Calculated properties

When LuF3 in P-3m1, no. 164 ((0001)-plane biaxial strain: +2.4%) is calculated with PBE, the average volume per atom is 14.4 A^3/atom.
We ran PBEsol on ordered In0.5Ga0.5P0.5Sb0.5 in Pmm2, no. 25 and found that its average volume per atom is 27.4 A^3/atom.
We ran PBE+D3(BJ) on In4SeS3 in P1 (+1.5% biaxial strain in the (001) plane) and found that its average volume per atom is 24.5 A^3/atom.
When SrPbAsI in Pmm2, no. 25 (P = 0.5 GPa) is calculated with PBE, the average volume per atom is 46.9 A^3/atom.
When Nb2Ti2CN3 in Cmmm, no. 65 (-1.5% [001] uniaxial strain) is calculated with TPSS, the average volume per atom is 10.5 A^3/atom.
We ran r2SCAN on Ta2Nb3MoC6 in P3m1, no. 156 and found that its average volume per atom is 11.1 A^3/atom.
When SnSiO4 in P321 is calculated with r2SCAN, the average volume per atom is 19.4 A^3/atom.
When WTiS3Se in P3m1 is calculated with rev-vdW-DF2, the average volume per atom is 18.9 A^3/atom.
When SrPbPI in Pmm2, no. 25 is calculated with PBE, the average volume per atom is 45.4 A^3/atom.
When wurtzite AlSb in P63mc (-3% biaxial strain in the (0001) plane) is calculated with LDA, the average volume per atom is 27.1 A^3/atom. Measurements on unstrained AlSb (F-43m) find a volume of 28.86 Å³/atom (diffraction).
We ran SevenNet-l3i5 (machine-learned potential) on MgTiGeO5 in Amm2, no. 38 ((010)-plane biaxial strain: +2.4%) and found that its average volume per atom is 11.7 A^3/atom.
We ran rVV10 on Ge2InSbTe5 in P3m1, no. 156 and found that its average volume per atom is 31.5 A^3/atom.
We ran MACE-MPA-0 (machine-learned potential) on C14 Laves phase TiFe2 in P63/mmc, no. 194 (+1% [11-20] uniaxial strain) and found that its average volume per atom is 13.0 A^3/atom. In experiments on unstrained TiFe2 (P63/mmc), the volume is 12.89 Å³/atom (diffraction).
When Ba2LaIrO6 in R-3, no. 148 is calculated with PET-OMat-S (machine-learned potential), the average volume per atom is 16.2 A^3/atom.
When ordered Zr0.75Ti0.25O2 in P-43m, no. 215 is calculated with rigid-ion Morse (force field), the average volume per atom is 11.1 A^3/atom.
When HgSiBi2 in P3m1 (at 4.5 GPa) is calculated with PBE, the average volume per atom is 32.5 A^3/atom.